First-principles data

Formula; Symmetry; System; Functional; Remark; Volume [Å³/atom]; expt.
Hg2MgTeSSe; P21, #4; -; r2SCAN meta-GGA; -; 29.1; -
Ag3Ti2; C2/m, #12; -; SOGGA; -; 16.3; -
HfAuAl; P-6m2; -; MACE-MPA-0 (machine-learned potential); -; 18.2; -
SnAuSb2; Cmmm, #65; at 0.5 GPa; DFT (PBEsol); -; 25.1; -
AlB2P2As; Imm2, #44; -0.5% biaxial strain in the (100) plane; HSE06 hybrid DFT; -; 14.8; -
AuCu3V2Nb4; Amm2, #38; -; r2SCAN meta-GGA; -; 15.2; -
Al3CuZr3Ge2; P-62m, #189; -; DFT (PBEsol); -; 16.7; -
PdRb2AsP; P21/m, #11; -; rev-vdW-DF2; -; 29.6; -
SnInF5; Immm, #71; -; r2SCAN meta-GGA; -; 20.5; -
LaZn4; I4/mmm; -; HSE06 hybrid DFT; -; 19.5; LaZn4 (Cmcm): volume = 20.01 Å³/atom (296 K, diffraction)
In2ScSbTe6; Pm, #6; -; rVV10; -; 35.3; -
Mn3CdN; Pm-3m; -; DFT-LDA; not the ground state; 10.9; -
L21 AlRu2Nb; -; -; r2SCAN meta-GGA; -; 14.6; volume = 14.43 Å³/atom (diffraction)
TaHf3P4; P3m1, #156; -; SevenNet-l3i5 (machine-learned potential); -; 17.5; -
wurtzite BeTe; P63mc; +0.75% biaxial strain in the (11-20) plane; vdW-DF3-opt1; -; 22.6; -
NbAlPb2O6; I4/m, #87; -; SevenNet-l3i5 (machine-learned potential); -; 12.5; -
Pd3Sr2O5; Cmmm, #65; -; r2SCAN+rVV10; -; 14.0; -
Au3Sr2Ge; R-3m, #166; +1.5% biaxial strain in the (0001) plane; HSE06 hybrid DFT; -; 23.3; -
Zn4Cu3Ti; P4/mmm, #123; -; MS-PBEl; -; 13.3; -
AuAt; F-43m, #216; -; LDA+SOC; -; 34.4; -
AlGaInSb3; Cmc21, #36; -; DFT-LDA; -; 29.9; -
AlCuI4; I-4, #82; -; DFT (PBEsol); -; 35.6; -
PbZrSrO5; P-1, #2; -; SevenNet-0 (machine-learned potential); -; 16.0; -
TaAsO5; P4/nmm; -1.2% uniaxial strain along [110]; DFT (PBEsol); -; 12.7; -